Calculated properties

compound, space group, system, method, remark, result, expt.
Bi2In3Ca (001), C2/c, 13.2 Å thick, r²SCAN, -, average nearest-neighbour interatomic distance 3.098 angstrom; separation of the film's two opposite outermost atomic planes 11.71 angstrom; minimum interatomic distance 2.947 angstrom, -
InGaAs2 (110), Pmc2_1, 10.7 Å thick, sX-LDA, -, EA 4.24 eV, -
Mg2Co4As3P, Amm2, -, PBEsol+DMFT, -, maximum long-time d-shell magnetic moment in the paramagnetic phase 0.246 Bohr magnetons; largest equal-time local magnetic moment of any d shell 1.362 Bohr magnetons; effective mass enhancement 1.448, -
V3GaC, Cmcm, "B substituting for C, 1 in 6", GGA-PBEsol, -, mean density of states in a window of roughly ±0.4 eV centred on EF 0.673 states/eV per atom, -
Rh2RuZr3 (10-10), P-3m1, 11.9 Å thick, GGA-PBEsol, -, theoretical energy band gap 0.00 eV, -
PdNa2Se2 (100), Cmc2_1, 3.7 Å thick, optB88-vdW, -, theoretical energy band gap 1.21 eV, -
SnSc10SiSe8, P4/m, -, PET-OMAD-S (machine-learned potential), -, "GH 43.87 GPa; VRH Young's modulus 111.6 GPa; Γ-point frequency of the computational cell's topmost phonon branch 359.4 cm^-1; energy of mixing ΔE_mix (reference states: Sc5SnSe4 and Sc5SiSe4, both in space group I4/m) 2.387 meV/atom; ν (Hill average) 0.272; polycrystalline longitudinal sound velocity 5.271 km s⁻¹", -
O3-MoLiO2, -, "neutral Li on the Mo site (Li_Mo), 28-atom simulation cell, with respect to the elemental phases", r2SCAN+SOC, -, E_f -3.25 eV, -
InPt2Y2 (100), P4/mbm, 7.7 Å thick, HSE, -, theoretical energy band gap 0.00 eV, -
Zr2Hf6Ti, Amm2, -, r²SCAN, -, density 11.08 g cm⁻³; average nearest-neighbour interatomic distance 2.905 angstrom; length of lattice vector a 3.067 angstrom; b 14.84 angstrom; lattice constant c 8.565 angstrom; average distance d_avg from Zr to the 11 nearest atoms 3.113 angstrom, -
Sn2Ge13Si, Cm, "neutral interstitial Ge (Ge_i), periodic cell with 32 atoms", HSE, -, mean density of states in a window of roughly ±0.4 eV centred on EF 0.077 states/eV per atom, -
InZr2N (11-20), R-3m, 9.8 Å thick, GGA-PBEsol, -, WF 3.40 eV, -
MgRh2In, Fm-3m, "(110) surface, 8.9 Å film", DFT-LDA, -, WF 4.67 eV, -
VP2S6, R3, "2D slab, 2 layers thick", r2SCAN+D3(BJ), -, energy of cleavage 0.32 J/m2, -
Ruddlesden–Popper Ti2Sr3O7, -, "Mo-for-Ti substitution (Mo_Ti), substituted fraction x = 1/4", GGA-PBEsol, -, length of lattice vector a 3.902 angstrom; lattice constant c 20.35 angstrom; mean dopant–neighbour distance over the 6 closest atoms 1.966 angstrom; change in average atomic volume 1.055 %, -
TcRb2CsO4, I-42m, -, GGA-PBEsol, -, volume 21.3 Å³ per atom, -
Co8MoNb3, Cm, "neutral Nb on the Co site (Nb_Co) (site 6 of 6), periodic cell with 36 atoms", DFT-LDA, -, mean density of states in a window of roughly ±0.4 eV centred on EF 1.404 states/eV per atom, -
BiInRb2Br6, R3, -, HSE, -, theoretical energy band gap 2.28 eV, -
RhPd7, Fm-3m, "Mn substituting for Rh, 1 in 4", r²SCAN, doubtful: it includes the strain energy of another functional's geometry, energy of substitution -2.05 eV, -
Rh3LiNa2S6, R-3, -, HSE, -, density 4.484 g cm⁻³; average nearest-neighbour interatomic distance 2.476 angstrom; length of lattice vector a 6.182 angstrom; lattice constant c 18.59 angstrom; average distance d_avg from Li to the 8 nearest atoms 2.863 angstrom; average distance d_avg from Na to the 8 nearest atoms 2.884 angstrom, -
PdCo, P-3m1, -, PBEsol+DMFT, -, maximum long-time d-shell magnetic moment in the paramagnetic phase 1.493 Bohr magnetons; largest equal-time local magnetic moment of any d shell 1.878 Bohr magnetons; effective mass enhancement 3.220, -
MgMnCo3O8, C2, "neutral Mn interstitial, 26-atom cell, from the pure elements", vdW-DF-C09, doubtful: it includes the strain energy of another functional's geometry, E_f -1.16 eV, -
ZrHfSi2, Amm2, "Ga-for-Si substitution (Ga_Si) (next to 4 Hf, 2 Si and 3 Zr), substituted fraction x = 1/12", GGA-PBEsol, -, energy of substitution 0.42 eV, -
Sc6Ga2N, Fm-3m, "Zn substituting for Ga, 1 in 8", r²SCAN, -, length of lattice vector a 8.776 angstrom; mean dopant–neighbour distance over the 12 closest atoms 3.102 angstrom; change in average atomic volume 0.023 %, -
Al3InAsSb3, P1, -, r²SCAN, -, length of lattice vector a 4.346 angstrom; b 7.510 angstrom; lattice constant c 7.530 angstrom, -
CuAgZnZrSe4, C2, -, r²SCAN, -, median ħω of optical transitions 4.029 eV, -
Ga2In2PAs3, P3m1, "neutral In monovacancy (V_In) (next to 4 As), 32-atom simulation cell, with respect to the elemental phases", GGA-PBEsol, doubtful, E_f 2.50 eV, -
CaAg2Se2, P-3m1, "Sr substituting for Ca, 1 in 6", GGA-PBEsol, -, energy of substitution -0.08 eV, -
La2Pd3AuSb4, P-4m2, "neutral Sb vacancy (site 2 of 3), 30-atom cell, from the pure elements", HSE, doubtful: it includes the strain energy of another functional's geometry, E_f 1.02 eV, -
CuIrLa, C2/m, "neutral Ir monovacancy (V_Ir), periodic cell with 36 atoms", r2SCAN+D3(BJ), -, mean density of states in a window of roughly ±0.4 eV centred on EF 0.529 states/eV per atom, -
Bi2OS2, P4/nmm, "Sb substituting for Bi (4-fold site), 12.5% Sb", DFT-LDA, doubtful, theoretical largest spacing between adjacent energy levels near the Fermi level 0.745 eV; theoretical energy separation between the highest filled and lowest empty states 0.745 eV, "Bi2OS2 (P4/nmm): optical gap = 0.99 eV (from a Tauc plot that assumes a direct transition, at an unstated temperature, by diffuse reflectance, on a powder)"
Be2SeTe (110), I-42d, 7.6 Å thick, WC, doubtful: it includes the strain energy of another functional's geometry, surface energy γ 0.71 J/m2, -